DFT results

V-phase Ni4Ti4Si7 by DFT (r2SCAN) -> enthalpy of formation -0.72 eV per atom
WBi2O6 (Cmce) by r2SCAN+U -> enthalpy of formation -1.81 eV per atom; vs measured: WBi2O6 (Pca21): formation enthalpy = -1441 kJ/mol (oxide-melt solution calorimetry)
Co17Hf2 (R-3m) by DFT (r2SCAN) -> enthalpy of formation -0.07 eV per atom
IrTc (P-6m2) by DFT (r2SCAN) -> enthalpy of formation -0.23 eV per atom
Zr5NiSb3 (P63/mcm) by DFT (r2SCAN) -> enthalpy of formation -0.80 eV per atom
AlHo4Se2 (Cmcm) by r2SCAN+rVV10 -> enthalpy of formation -1.26 eV per atom
ZnCd2Te2Se (Cmc2_1) by r2SCAN+rVV10 -> enthalpy of formation -0.59 eV per atom
La3CuSnSe7 (P63) by hybrid DFT (HSE06) -> enthalpy of formation -1.62 eV per atom